Ta-Rh-In compound TaRh₆In₅ in #65 | r2SCAN | volume: 16.4 Å³ per atom
MgHg2Te3 in Imm2 | r2SCANh | volume: 34.6 Å³ per atom
barium sulfide (Ba₂S₃) in #109 | r2SCAN+rVV10 | volume: 28.5 Å³ per atom
CuIn₃P₂Te₂ in #115 | r2SCAN | volume: 27.9 Å³ per atom
magnesium rhodium gallium germanide (Mg₂Rh₄GaGe) in #123 | r2SCAN | volume: 13.8 Å³ per atom
ErCrTeO6 in P-31c | r2SCAN+U | volume: 12.1 Å³ per atom
Pb₂P₂S₆ in #14 | r2SCAN+rVV10 | volume: 23.2 Å³ per atom
tin tungsten oxide (SnW₂O₈) in #13 | r2SCAN | volume: 12.3 Å³ per atom
RbPt2Te3 in R-3m | r2SCAN+rVV10 | volume: 30.6 Å³ per atom
VFeCo4Ga2 in R-3m | r2SCAN | volume: 11.7 Å³ per atom
barium indium oxide (Ba₄In₆O₁₃) in #45 | r2SCAN | volume: 15.8 Å³ per atom [experiment: volume 15.51 Å³/atom (diffraction)]
GaVO4 in Cmcm | HSE06 | volume: 11.5 Å³ per atom
magnesium cadmium zinc telluride (MgCd₂ZnTe₄) in #82 | r2SCAN+rVV10 | volume: 32.8 Å³ per atom
Nb-Mo-Ru compound Nb₃Mo₂Ru in #65 | r2SCAN | volume: 16.4 Å³ per atom
La₂Si₃O₉ in #176 | r2SCAN0 | volume: 14.4 Å³ per atom
SrMnO3 in Pm-3m | r2SCAN | volume: 10.9 Å³ per atom [experiment: SrMnO3 (P63/mmc): volume 11.64 Å³/atom (diffraction)]